DFT results

## In6AlP6As in R3m, point defect Li_i^0, 42-atom cell
r²SCAN results
calculated widest gap near the Fermi level: 0.899 eV
calculated gap between filled and empty levels: 0.000 eV

## EuTa2O6 in P4/mmm, neutral Ta-on-Eu antisite, 36-atom cell
HSE results
density of states within about 0.4 eV of the Fermi level: 0.091 states/eV per atom
spin polarisation near the Fermi level: -31.14 %
net spin moment of the cell: 22.02 μB
largest spin moment on one atom: 6.833 μB

## CrPd6Sn in P4/mmm, point defect Cr_Sn^0, 32-atom cell, from the pure elements
GGA-PBEsol results
formation energy: 1.95 eV

## Fe2Pd9Bi in P4/mmm, point defect Cu_Pd (site 2 of 4), 1 in 18
GGA-PBEsol results
substitution energy: 0.17 eV

## rhombohedral tetraaluminium tricarbide, point defect W_Al (4-fold site), 1 in 28
r²SCAN results
substitution energy: 4.14 eV

## dipotassium hexabromoosmate in C2/m, (001) slab, 17.8 Å film
r²SCAN results
electron affinity: 5.02 eV

## Hf2V3Pt in R-3m
r²SCAN results
lattice constant a: 5.082 Å
lattice constant c: 13.09 Å

## Ba2Al4Si3Ge in C222, point defect Sn_Si (5-fold site), 1 in 9
r2SCAN+SOC results
remark: doubtful: it includes the strain energy of another functional's geometry
substitution energy: -0.20 eV

## Al2Cu in P21/m, (010) surface, 7.0 Å film
BEEF-vdW results
work function: 4.34 eV

## L12 Ni3Sn in Pm-3m
GGA-PBEsol results
lattice constant a: 3.678 Å
experiment: a = 3.734 Å (single crystal, single-crystal X-ray diffraction)

## Ti5Ta in P-62m, vanadium atom occupying a Ta lattice site, 1 in 6
HSE results
substitution energy: 0.22 eV

## Fr2NiCl6 in Fm-3m, (110) slab, 14.5 Å film
EV93 results
electron affinity: 5.47 eV

## La2Rh2Au in Cmmm, (110) surface, 7.6 Å film
HISS results
density of states within about 0.2 eV of the Fermi level: 0.469 states/eV per atom

## Ti3Ir in Immm
BLYP results
density of states within about 0.4 eV of the Fermi level: 1.057 states/eV per atom

## MnFeAl in P4/nmm
DFT-LDA results
magnetic moment: 0.54 μB per atom

## wurtz-stannite Cu2HgSiS4, point defect Ga_Cu, 1 in 8
r²SCAN results
lattice constant a: 7.949 Å
lattice constant b: 6.360 Å
lattice constant c: 6.254 Å
mean distance from the doped site to its 4 nearest neighbours: 2.326 Å
change in volume per atom: 2.847 %

## Ca6PtO8 in Fm-3m, point defect Va_O^0 (6-fold site), 30-atom cell
WC results
net spin moment of the cell: 0.001 μB
largest spin moment on one atom: 0.000 μB

## In2Po5 in C2/m, sheet, 1 layer
r2SCAN+D4 results
ionization energy: 4.78 eV

## AlSiCN in P3m1
HSE results
calculated band gap: 4.42 eV

## InSiTe3, point defect Ge_In in a sheet, 1 in 6
GGA-PBEsol results
remark: doubtful
net spin moment of the cell: 0.498 μB
largest spin moment on one atom: 0.044 μB

## Sn3AsTe2 in P-1, point defect P_Te, 1 in 12
GGA-PBEsol results
substitution energy: 0.73 eV

## Ag4TeO4S in P213, point defect Mn_Ag (6-fold site), 1 in 16
PBEsol+SOC results
remark: doubtful: the moment doesn't fit the electron count, so bands are partly filled on this k-mesh
net spin moment of the cell: 4.251 μB
largest spin moment on one atom: 4.113 μB
largest orbital moment on one atom, in size: 0.019 μB

## Th3As4 in I-43d
r²SCAN results
calculated widest gap near the Fermi level: 0.542 eV
calculated gap between filled and empty levels: 0.542 eV
experiment: band gap = 0.43 eV (experimental value quoted from the Gmelin handbook)

## Cs2AuMnBr6 in I4/mmm
r2SCAN+rVV10 results
remark: doubtful: it includes the strain energy of another functional's geometry
formation energy: -1.45 eV per atom